Simulation summary

A neutral Al-on-Ta antisite (next to 3 Al, 3 Fe, 9 Mn and 1 Ta) in Ta3Mn7FeAl [P3m1] (36-atom cell) was studied in GGA-PBEsol, where its electronic density of states near the Fermi level (within about 0.4 eV) equals 1.175 states/eV per atom, its spin polarization around the Fermi energy equals 0.98 %, its net magnetic moment of the simulation cell (spin only) equals 4.795 μB and its highest spin magnetic moment among all atomic sites equals 0.714 μB. Within GGA-PBEsol, Ba4Au3 [C2/m] is found to have an average volume per atom of 39.8 Å³ per atom. A Pb dopant on an Ag site (site 2 of 2) in Ba2Ag2Se3 [P-1] (sublattice concentration 1/8) was studied in r²SCAN, where its unit cell dimension a equals 4.424 angstrom, its lattice constant b equals 8.532 angstrom, its lattice constant c equals 11.56 angstrom, its avg. dopant–NN distance (6 neighbors) equals 3.099 angstrom and its per-atom volume change ΔV/V_0 equals 2.784 %. Within PET-OMat-S (machine-learned potential), PrAsTe [Pnma] is found to have an average volume per atom of 28.1 Å³ per atom. When it is measured, the volume is 26.90 Å³/atom (153 K, diffraction). Cd3Pb5Sn2Se4Te6 [C2] was studied in r²SCAN, where its formation energy equals -0.47 eV/atom. Within MACE-MPA-0 (machine-learned potential), Cs2In2As2O(010) surface [C2/m] (10.8 Å thin film) is found to have a γ_surf of 0.36 J/m2. A (010)-oriented slab of Ga3PAs2 (approximately 10 Å in thickness, {10-10}-oriented in the parent hexagonal frame, antimony in place of the outermost arsenic) was studied in r²SCAN, where its IP equals 4.09 eV. Within GGA-PBEsol, a (100) film of Mn2ZrGe2 (about 8 Å thick (on the ordered crystal's own axes), with Fe for the outermost Mn) is found to have an average nearest-neighbour interatomic distance of 2.455 angstrom, a thickness t measured between outermost atomic centres of 6.160 angstrom and a nearest-neighbour separation between a substitutional atom and the host film of 2.370 angstrom.